DFT results

With HISS, we obtain for Va_Te⁰ (site 2 of 8) in ordered Cd0.375Zn0.625Te [R3m] (supercell size: 48 atoms) a calculated widest gap near the Fermi level of 1.872 eV and a calculated gap between filled and empty levels of 1.872 eV.
With v2-sregTM, we obtain for the (100) facet of Ag2Pd5Sc [I4/mmm] (9.9 Å slab) a work function of 4.6 eV.
With LDA, we obtain for the (001) surface of CaNiSi2 [Cmcm] (5.8 Å film) (remark: doubtful: it includes the strain energy of another functional's geometry) a surface energy of 1.6 J/m2.
With LDA, we obtain for the (110) surface of Ni4CuAl3 [P4/mmm] (8.1 Å film) a density of states within about 0.2 eV of the Fermi level of 0.558 states/eV per atom.
With HSE, we obtain for Co_Fe in D019 GaFe3 [P63/mmc] (substituted fraction x = 1/18) a density of states within about 0.4 eV of the Fermi level of 0.373 states/eV per atom, a spin polarisation near the Fermi level of -37.87 %, a net spin moment of the cell of 49.24 μB and a largest spin moment on one atom of 3.015 μB.
With SOGGA, we obtain for a neutral Sb vacancy in Cs2Li4AsSb [Pmm2] (32-atom cell) (remark: doubtful: the moment doesn't fit the electron count, so bands are partly filled on this k-mesh) a net spin moment of the cell of 0.519 μB and a largest spin moment on one atom of 0.007 μB.
Calculations on V2Ti [P63/mmc] with MEAM (force field) yield a shear modulus (Hill average) of 61.33 GPa, a Young's modulus (Hill average) of 162.5 GPa, an elastic constant C11 of 238.0 GPa, an elastic constant C12 of 114.5 GPa, an elastic constant C13 of 109.5 GPa and an elastic constant C33 of 248.5 GPa.
Calculations on the (100) facet of BaS3 [Aea2] (13.7 Å slab) with GGA-PBEsol yield an electron affinity of 3.3 eV.
With BLYP, we obtain for the (311) surface of NbIr3 [Pm-3m] (5.9 Å film) (remark: doubtful: it includes the strain energy of another functional's geometry) a surface energy of 2.6 J/m2.
With SG4, we obtain for the (110) facet of YKFr2Br6 [Fm-3m] (8.2 Å slab) (remark: doubtful: it includes the strain energy of another functional's geometry) a surface energy of 0.1 J/m2.
With r²SCAN, we obtain for Sb_Nb in A15 AuNb3 (Sb doping level: 2.08%) a density of states within about 0.4 eV of the Fermi level of 1.052 states/eV per atom.
With HSE, we obtain for ZnInAlTe4 [I-4] a calculated widest gap near the Fermi level of 1.979 eV and a calculated gap between filled and empty levels of 1.979 eV.
With r²SCAN+SOC, we obtain for the (110) facet of AgAuLa2Mg4 [Amm2] (9.9 Å slab) a density of states within about 0.2 eV of the Fermi level of 0.706 states/eV per atom.
Measurements on bulk SrLi2GeS4 (I-42m) find a band gap of 3.75 eV (powder, optical absorption edge). With HSE, we obtain for the (100) facet of SrLi2GeS4 [I-42m] (16.3 Å slab) a calculated band gap of 3.3 eV.
With LDA, we obtain for the (110) facet of monoclinic NbLaO4 (14.6 Å slab) an ionization energy of 5.6 eV.
With HSEsol, we obtain for ScOBr [Pmmn] (remark: doubtful) a mean electron effective mass of 1.51 m_e.
Calculations on Ir4Rh5 [I4/mmm] with LDA yield a density of states within about 0.2 eV of the Fermi level of 1.055 states/eV per atom.
With optB88-vdW, we obtain for In2CuAuTe4 [I-4] an elastic constant C33 of 54.92 GPa, an elastic constant C44 of 20.01 GPa and a Poisson's ratio (Hill average) of 0.346.
Calculations on the (010) facet of VSrO3 [P21/m] (7.9 Å slab) with r²SCAN+D3(BJ)-ATM yield a net magnetic moment of 0.2 μB/atom.
With r²SCAN, we obtain for Au3Ag5Hf2 [Amm2] a mean distance from Ag to its 10 nearest neighbours of 2.896 Å.
With HSE, we obtain for Ge_As (site 2 of 3) in AlGa4P2As3 [Imm2] (substituted fraction x = 1/15) (remark: doubtful: it includes the strain energy of another functional's geometry) a substitution energy of 2.2 eV.
With HSE, we obtain for the (010) facet of Bi2ZnO4 [C2/m] (3.4 Å slab) a calculated smallest direct gap of 3.557 eV.
With r²SCAN, we obtain for ZnNi12Ge3 [Im-3m] (remark: doubtful: it includes the strain energy of another functional's geometry) an energy of mixing from Ni3Ge and Ni3Zn in the Pm-3m structure of -1.125 meV/atom.
Calculations on Pt_Cu in Cu2Au3 [I4/mmm] (substituted fraction x = 1/10) with r²SCAN yield a substitution energy of 0.1 eV.